Simulation summary

When ordered HgSe$_{0.5}$Te$_{0.5}$ (space group R3m) is calculated with PET-OMat-S (machine-learned potential), the cell volume per atom is 34 Å3/atom.
We ran SevenNet-l3i5 (machine-learned potential) on Ca$_{3}$O$_{4}$Zn (space group P4/mmm) (cell parameters taken from Ca$_{3}$CdO$_{4}$) and found that its softest optical mode frequency at q = 0 (negative if unstable) is -185.8 cm⁻¹.
When As$_{4}$Sc$_{3}$Y (space group R$\bar{3}$m) is calculated with PET-OMAD-S (machine-learned potential), the softest optical mode frequency at q = 0 (negative if unstable) is 88.74 cm⁻¹.
When Fe$_{2}$Ti (space group C2/m) is calculated with PET-OMat-S (machine-learned potential) (remark: not the ground state), the Hill-averaged shear modulus G$_{H}$ is 60.98 GPa, the polycrystalline Young's modulus (Hill) is 160.2 GPa, the maximum zone-centre phonon frequency ω$_{max}$ of the modelled cell is 283.5 cm⁻¹, the VRH Poisson's ratio is 0.314, the longitudinal sound velocity v$_{l}$ (polycrystalline) is 5.724 km/s and the polycrystalline transverse sound velocity is 2.982 km/s.
We ran PBE on Ag2CdPb (space group Pmm2) and found that its bulk elastic modulus is 54 GPa.
When Al$_{8}$Cu$_{2}$NiTi (space group P422) (biaxial ε$_{∥}$ = +2.4%, (110) plane) is calculated with PBEsol, the cell volume per atom is 15 Å3/atom.
In experiments on unstrained CoF3K (P4/mmm), the ordered moment is 3.33 μB (powder, for Co, neutron diffraction). When CoF$_{3}$K (space group P4/mmm) (uniaxial ε_[100] = -3%, ε$_{⊥}$ = 0) is calculated with PBEsol, the density of states within about 0.4 eV of the Fermi energy is 0.667 states/eV per atom, the largest single-site spin moment (m$_{max}$) is 2.625 μ_B, the energy difference ΔE with respect to the unstrained lattice is 6.005 meV atom⁻¹ and the applied uniaxial stress (σ > 0 for tension) is -4.731 GPa.
We ran LDA on BaGeF4 (space group P4/nmm) (remark: doubtful: it includes the strain energy of another functional's geometry) and found that its formation energy is -3.2 eV per atom.
When CdNa$_{3}$ (space group Fm$\bar{3}$m) is calculated with PBEsol, the cell volume per atom is 28 Å3/atom.
We ran PET-OMat-S (machine-learned potential) on V2SiN (space group P4/mmm) (remark: not the ground state) and found that its bulk elastic modulus is 184 GPa.
We ran LDA on Ag$_{7}$Li (space group Fm$\bar{3}$m) (+1.6% uniaxial strain parallel to [110]) and found that its cell volume per atom is 16 Å3/atom.
As measured, LiAlO2 (P41212) has a formation enthalpy of -1190 kJ/mol, or -3.08 eV/atom (298 K, Kubaschewski's thermochemical tables). When LiAlO2 (space group P63/mmc) is calculated with PBE, the formation energy is -2.5 eV per atom.
We ran PET-MAD-S 1.6 (machine-learned potential) on Al$_{3}$GaIn$_{2}$N$_{6}$ (space group P3m1) (5 GPa) and found that its cell volume per atom is 12 Å3/atom.
When CdHgSe$_{4}$Zn$_{2}$ (space group P3m1) is calculated with PBE (remark: doubtful: the gap is so narrow that the bands may be inverted), the conduction-band effective mass is 0.04 mₑ.
When Ba$_{2}$O$_{9}$SrTi$_{3}$ (space group P4mm) (biaxial ε$_{∥}$ = +2.4%, (001) plane) is calculated with rigid-ion Morse (force field), the cell volume per atom is 13 Å3/atom.
We ran PBE on Ba$_{2}$OPbSr (space group P4/mmm) and found that its softest optical mode frequency at q = 0 (negative if unstable) is 35.65 cm⁻¹.